Computed values

| Compound | Space group | Case | measured | Functional | Remark | Highest optical phonon frequency at Γ [cm^-1] |
|---|---|---|---|---|---|---|
| Sr2RuGaO6 | Fm-3m | - | - | DFT (r2SCAN) | not the ground state; without LO-TO splitting | 820 |
| NiAs-type titanium monosulphide | - | (10-10) biaxial strain, ε = -2.4% | - | DFT (r2SCAN) | without LO-TO splitting | 371 |
| tetragonal Cu2AgSbTe4 | I-42m, No. 121 | (110) biaxial strain, ε = +1.5% | - | MACE-MPA-0 (machine-learned potential) | without LO-TO splitting | 151 |
| tetragonal yttrium oxide bromide | P4/nmm, No. 129 | - | - | DFT (PBEsol) | without LO-TO splitting | 541 |
| monoclinic SnAuPd4 | C2/m, No. 12 | - | - | DFT (PBEsol) | without LO-TO splitting | 204 |
| tetragonal Zn4HfSc3 | P4/mmm, No. 123 | - | - | DFT (PBEsol) | without LO-TO splitting | 215 |
| cubic Fe3Mn | Pm-3m, No. 221 | - | - | DFT (r2SCAN) | without LO-TO splitting | 312 |
| cubic InHgBa2 | Fm-3m, No. 225 | - | - | DFT (r2SCAN) | without LO-TO splitting | 85 |
| cubic Sn3GaAu4Mg4 | P-43m, No. 215 | - | - | DFT (r2SCAN) | without LO-TO splitting | 238 |
| orthorhombic Mo5Nb | Cmmm, No. 65 | - | - | SevenNet-l3i5 (machine-learned potential) | without LO-TO splitting | 211 |
| monoclinic ordered Cd0.25Hg0.75O | Pm, No. 6 | (010) biaxial strain, ε = -2% | - | r2SCAN+D3(BJ) | without LO-TO splitting | 608 |
| tetragonal Al2InN3 | I-4m2, No. 119 | pressurized to 10 GPa | - | DFT (PBEsol) | without LO-TO splitting | 756 |
| cubic lead diselenide | Pa-3, No. 205 | (111) biaxial strain, ε = -1.2% | - | GFN1-xTB (tight binding) | without LO-TO splitting | 295 |
| alpha-AgGaO2 | R-3m | -1% uniaxial strain along [0001] | unstrained AgGaO2 (3-layer polytype, R-3m): highest zone-centre phonon = 674 cm⁻¹ (powder, Raman) | DFT (PBEsol) | without LO-TO splitting | 666 |
| tetragonal ordered In0.6Al0.4As | I-4m2, No. 119 | - | - | DFT (r2SCAN) | without LO-TO splitting | 363 |
| orthorhombic ordered Mg0.5Hg0.5Se | Pmn21, No. 31 | - | - | HISS | without LO-TO splitting | 268 |
| rhombohedral Sc2CuO | R3m, No. 160 | (0001) biaxial strain, ε = +3% | - | SevenNet-0 (machine-learned potential) | without LO-TO splitting | 332 |
| stannite CZGeS | I-42m, No. 121 | (001) biaxial strain, ε = -0.5% | - | CHGNet 0.3.0 (machine-learned potential) | without LO-TO splitting | 275 |
| cubic RhRuHf2 | Fm-3m, No. 225 | - | - | DFT (r2SCAN) | without LO-TO splitting | 171 |
| monoclinic Nb2Cd3O8 | C2/m, No. 12 | - | - | MACE-MPA-0 (machine-learned potential) | without LO-TO splitting | 762 |
| trigonal SnHf2SSe5 | P3m1, No. 156 | uniaxially strained by +0.8% along [11-20] | - | r2SCAN+D3(BJ) | without LO-TO splitting | 299 |
| Ba2BeN2 | I4/mmm | -1.5% uniaxial strain along [100] | - | PBEsol+D3(BJ) | without LO-TO splitting | 1215 |
| trigonal Ti6As | P-31m, No. 162 | - | - | DFT (r2SCAN) | without LO-TO splitting | 356 |
| BeMn4Se2Te3 | Cm | on the lattice of BeCd4Se2Te3 | - | DFT (r2SCAN) | without LO-TO splitting | 411 |